Computed values

PBE predicts that PtRuNi2Si4 (Pm) has a volume of 13 Å³ per atom.
AM05 gives HfTiNbN3 (P3m1) a volume of 10 Å³ per atom.
PBEsol predicts that MgZnSn2Se4 (Pm) (superlattice period 1 + 1) has a volume of 27 Å³ per atom.
PBE+D3 predicts that Mg2CdAs2 (P-4m2) has a volume of 22 Å³ per atom.
EAM (force field) predicts that FeCoPt4Ni2 (Pmmm) (superlattice period 1 + 1) has a volume of 13 Å³ per atom.
PBE+SOC gives NbW (P4/nmm) (superlattice period 4 + 4) a volume of 17 Å³ per atom.
PBE gives ordered Sn0.25Si0.375Ge0.375 (P21) (superlattice period 2 + 2) a volume of 25 Å³ per atom.
PBEsol gives MnCoAs4 (P2/m) a volume of 15 Å³ per atom.
PET-MAD-S 1.6 (machine-learned potential) gives Sn6SiGe (P-4m2) (2 + 2 superlattice) a volume of 32 Å³ per atom.
When AgAlS2 (I-42d) is measured, the volume is 20.80 Å³/atom (diffraction). PET-OMAD-S (machine-learned potential) predicts that chalcopyrite AgAlS2 has a volume of 21 Å³ per atom.
PBE+D3(BJ) predicts that Re4S2Se5Te (P3m1) has a volume of 19 Å³ per atom.
r²SCAN gives Ta2HfNbV2C4 (Pc) (superlattice period 2 + 2) a volume of 12 Å³ per atom.